Calculated properties

| compound | symmetry | system | method | calculated energy band gap [eV] | measured |
|---|---|---|---|---|---|
| ordered Sn₀.₂₅Si₀.₇₅ | P4̄m2 | uniaxial [100] strain of -2.4% | HSE06 | 0.5 | - |
| zinc monoxide | - | +3.6% (0001) biaxial strain, out-of-plane dimension fixed | HSE06+D3(BJ) | 2.4 | unstrained ZnO (P63mc): band gap = 3.2 eV (300 K) |
| ordered Sc₀.₅In₀.₅N | R3̄m | - | r2SCAN | 1.4 | - |
| PdTiSi | F4̄3m | - | HSE03 | 1.0 | - |
| zinc monoselenide | - | - | GW (G0W0 from PBE) | 2.4 | band gap = 2.67 eV (300 K, direct) |
| AlInScN₃ | P3m1 | - | GW (G0W0 from PBE) | 2.8 | - |
| hexagonal trisodium antimonide | P6₃/mmc | - | HSE06@PBE | 1.0 | band gap = 1.1 eV (α) |
| alpha-elemental tin | - | at p = 2 GPa | PBEsol | 0.0 | Sn (Fd-3m) at ambient pressure: band gap = 0 eV (at an unstated temperature) |
| A15 V3Si | Pm-3n | on the lattice of V3Co | PBEsol | 0.0 | unstrained V3Si (Pm-3n): band gap = 0 eV (a metal, no gap) |
| marcasite-type ruthenium diarsenide | - | -1% isotropic strain within the (001) plane | GW (G0W0 from PBEsol) | 0.8 | unstrained RuAs2 (Pnnm): optical gap = 0.8 eV (300 K, direct, approximate) |
| ZrRu3 | Pm-3m | - | r2SCAN | 0.0 | - |
| lithium zinc arsenide | F4̄3m | with the lattice vectors of LiZnP | GW (G0W0 from PBE) | 1.3 | unstrained LiZnAs (F-43m): band gap = 1.51 eV (300 K, optical absorption edge) |